Simulation summary

orthorhombic BiF3 / HSE / calculated band gap: 5.98 eV
ordered Hg0.75Zn0.25Te (#121) / HSE / calculated band gap: 0.41 eV
alpha-Mg3N2 / mBEEF / calculated widest gap near the Fermi level: 2.293 eV / calculated gap between filled and empty levels: 2.293 eV [experiment: band gap 2.8 eV]
TiPd, (100) film, about 11 Å thick / optB88-vdW / density of states within about 0.2 eV of the Fermi level: 1.411 states/eV per atom
Y2HfPt3Si4 (P-4m2), Au substituting for Pt (8-fold site), 1 in 9 / r²SCAN / density of states within about 0.4 eV of the Fermi level: 0.298 states/eV per atom
CaNbRh2, (110)-cut slab, about 9 Å thick (on the ordered crystal's own axes), with Li for the outermost Ca / HISS / density of states within about 0.2 eV of the Fermi level: 0.670 states/eV per atom
Ti4ZnInO2 (#187), Pb_{Ti} defect (site 1 of 2), 1 in 16 / HSE / density of states within about 0.4 eV of the Fermi level: 0.428 states/eV per atom
Ti4Co5Ag (#123) / HSE (remark: doubtful: it includes the strain energy of another functional's geometry) / formation energy: 0.02 eV/atom
Y3Rh4In7 (#2), neutral V_{Rh} defect (9-fold site), 28-atom cell / r²SCAN / mean outward shift of the defect site's first shell of neighbours: 0.009 Å / largest shift of a host atom: 0.359 Å
Sr2CaNAs (#74), Bi_{As} defect, 1 in 8 / HSE12s / calculated widest gap near the Fermi level: 1.060 eV / calculated gap between filled and empty levels: 1.060 eV
HfGe2SiO8 (#12) / HSE / calculated widest gap near the Fermi level: 4.402 eV / calculated gap between filled and empty levels: 4.402 eV
In4Al3P5Sb2 (#8) / DD-RSH-CAM / calculated widest gap near the Fermi level: 1.178 eV / calculated gap between filled and empty levels: 1.178 eV
IrCo (P-6m2), (11-20) surface, 7.9 Å film / SevenNet-0 (machine-learned potential) / surface energy: 2.58 J/m2
PtNiAl3 (#156), neutral V_{Al} defect (site 1 of 9), 45-atom cell / r²SCAN / mean outward shift of the defect site's first shell of neighbours: -0.017 Å / largest shift of a host atom: 0.029 Å
UAs (#221), Pb_{As} defect, 1 in 16 / GGA-PBEsol / lattice constant a: 3.468 Å / mean distance from the doped site to its 8 nearest neighbours: 3.122 Å / change in volume per atom: 1.539 %
Zr2Ni2Ag (#127) / EAM (force field) / shear modulus (Hill average): 35.17 GPa / Young's modulus (Hill average): 97.03 GPa / elastic constant C11: 167.0 GPa / elastic constant C12: 98.74 GPa / elastic constant C13: 133.3 GPa / elastic constant C33: 151.5 GPa
ordered In0.5Ga0.5Sb (#26), (110) facet, 11.6 Å film / r²SCAN-L / ionization potential: 4.62 eV
GaBiS2 (#166) / r²SCAN / volume: 23.8 Å³/atom
HfMn3Pt12 (#123), neutral Mn_{Pt} defect (site 4 of 5), 32-atom cell / r²SCAN / mean outward shift of the defect site's first shell of neighbours: 0.011 Å / largest shift of a host atom: 0.105 Å
V4Rh5 (#139), (100) facet, 8.0 Å film / r²SCAN / work function: 4.25 eV
In2Ga3AlAs6 (#115), Sn_{Ga} defect (site 2 of 2), 1 in 6 / r²SCAN / lattice constant a: 4.159 Å / lattice constant c: 17.61 Å / mean distance from the doped site to its 4 nearest neighbours: 2.658 Å / change in volume per atom: 3.151 %
Na2TeO3 (#14), N_{O} defect (site 3 of 3), 1 in 24 / r²SCAN / substitution energy: 5.05 eV
WCo3 (#59) / GGA-PBEsol / volume: 11.2 Å³/atom [experiment: WCo3 (P63/mmc): volume 11.69 Å³/atom (diffraction)]
BaPt2Al2 (#139), (101) facet, 8.0 Å film / r²SCAN+D3(BJ)+SOC (remark: doubtful: it includes the strain energy of another functional's geometry) / surface energy: 1.27 J/m2